| formula | space group | system | theory | remark | result | lab value |
|---|---|---|---|---|---|---|
| cubic Nb1 O1 | Pm-3m, no. 221 | silicon-for-niobium substitution, 1 out of 12 | PET-OMat-S (machine-learned potential) | - | substitution energy 2.2 eV | - |
| trigonal As1 Cu1 Mg1 | P3m1, no. 156 | neutral copper monovacancy (7-fold site), 54-atom supercell, elemental reference states | GGA-PBEsol | - | defect formation energy -0.6 eV | - |
| (11-20) trigonal Ni1 P2 Si1 surface | P3m1, no. 156 | 3.4-Å-thick slab | PET-OMat-S (machine-learned potential) | - | surface energy 0.9 J/m2 | - |
| tetragonal Al4 Cu3 La2 Zn1 | P-4m2, no. 115 | - | r²SCAN | - | density of states within about 0.4 eV of the Fermi level 0.532 states/eV per atom | - |
| rhombohedral In1 P1 S1 Zn1 | R3m, no. 160 | - | r²SCAN+D3(BJ) | - | calculated band gap 1.3 eV | - |
| (11-20) rhombohedral ordered MgS0.5Te0.5 surface | R3m, no. 160 | 10.6-Å-thick slab | HISS+SOC | - | calculated smallest direct gap 3.257 eV | - |
| monoclinic ordered HfS1.25Te0.75 | Pm, no. 6 | neutral sulfur monovacancy (site 1 of 5), 24-atom simulation cell | r²SCAN+D3(BJ) | - | mean outward shift of the defect site's first shell of neighbours 0.029 Å; largest shift of a host atom 0.058 Å | - |
| Mg4Pd2GaAl | P-6m2 | - | r²SCAN | - | lattice constant a 4.383 Å; lattice constant c 8.643 Å; density 4.697 g/cm³; mean distance to the nearest neighbour 2.703 Å; shortest distance between two atoms 2.531 Å | - |
| chalcopyrite AgInSe2 | I-42d | Mo substituting for In, 1 in 8 | PBEsol+DMFT | - | largest lasting moment of a d shell in the paramagnet 1.410 μB; largest instantaneous moment of a d shell 2.049 μB | - |
| (11-20) trigonal Cr1 Hf1 N3 Ti1 surface | P3m1, no. 156 | 6.1-Å-thick slab | GGA-PBEsol | not the ground state | density of states within about 0.2 eV of the Fermi level 0.548 states/eV per atom; spin polarisation near the Fermi level 14.58 %; largest spin moment on one atom 1.888 μB | - |
| Ta2CrPd9 | P4/mmm | neutral Pd vacancy (site 2 of 4), 24-atom cell | GGA-PBEsol | - | mean outward shift of the defect site's first shell of neighbours -0.032 Å; largest shift of a host atom 0.066 Å | - |
| Fe2NiGa | I4/mmm | - | GGA-PBEsol | - | elastic constant C12 216.8 GPa; elastic constant C13 138.9 GPa; elastic constant C33 265.9 GPa; elastic constant C44 107.2 GPa; largest spin moment on one atom 2.187 μB; Poisson's ratio (Hill average) 0.370 | - |
| orthorhombic Hf1 Si2 Ta2 Ti1 | Pmc21, no. 26 | - | MACE-MPA-0 (machine-learned potential) | - | transverse speed of sound in a polycrystal 2.958 km/s; elastic Debye temperature 384.4 K | - |
| (001) orthorhombic Ba1 Hf1 Se3 surface | Cmcm, no. 63 | 10.4-Å-thick slab | HISS | doubtful: it includes the strain energy of another functional's geometry | surface energy 0.4 J/m2 | - |
| rhombohedral Al1 Cr2 S6 Sc1 | R3, no. 146 | neutral chromium monovacancy (site 2 of 2), 30-atom simulation cell | r²SCAN | - | calculated widest gap near the Fermi level 0.707 eV; calculated gap between filled and empty levels 0.000 eV | - |
| orthorhombic Ba1 Ca2 Pb1 | Cmcm, no. 63 | - | r²SCAN | - | volume 41 Å³/atom | - |
| cubic Cl6 Cs2 K1 Mo1 | Fm-3m, no. 225 | - | DD-r²SCANH | - | net moment 0.3 μB/atom | - |
| chalcostibite CuSbS2 | Pnma, no. 62 | manganese-for-antimony substitution, 1 out of 8 | HISS | - | calculated widest gap near the Fermi level 1.603 eV; calculated gap between filled and empty levels 0.000 eV; net spin moment of the cell 4 μB; largest spin moment on one atom 4.414 μB | undoped CuSbS2 (Pnma): band gap 1.5 eV (approximate) |
| (11-20) rhombohedral Cd1 In1 P1 Se1 surface | R3m, no. 160 | 6.3-Å-thick slab | EV93 | - | ionization energy 5.1 eV | - |
| trigonal C2 Ge2 Si3 Sn1 | P3m1, no. 156 | - | r²SCAN+D3(BJ) | - | density of states within about 0.4 eV of the Fermi level 0.099 states/eV per atom | - |
| orthorhombic Co3 Ga2 Ge2 | Immm, no. 71 | rhodium-for-cobalt substitution (8-fold site), 16.7% Rh-doped | GGA-PBEsol | - | density of states within about 0.4 eV of the Fermi level 0.541 states/eV per atom; spin polarisation near the Fermi level 0.26 %; net spin moment of the cell 1.34 μB; largest spin moment on one atom 0.378 μB | - |
| monoclinic Ge8 Ni7 Pt1 | Cm, no. 8 | iron-for-nickel substitution (site 4 of 5), 1 out of 14 | GGA-PBEsol | - | density of states within about 0.4 eV of the Fermi level 0.325 states/eV per atom | - |
| triclinic Bi1 Nb1 O4 | P-1, no. 2 | strontium-for-bismuth substitution (6-fold site), 25% Sr-doped | GGA-PBEsol | doubtful: the moment doesn't fit the electron count, so bands are partly filled on this k-mesh | calculated widest gap near the Fermi level 2.550 eV; calculated gap between filled and empty levels 0.000 eV | undoped Bi1 Nb1 O4 (P-1): band gap 3.36 eV (powder, diffuse reflectance) |
| Hf2S | P63/mmc | Sr substituting for Hf, 1 in 16 | r²SCAN | - | substitution energy 1.9 eV | - |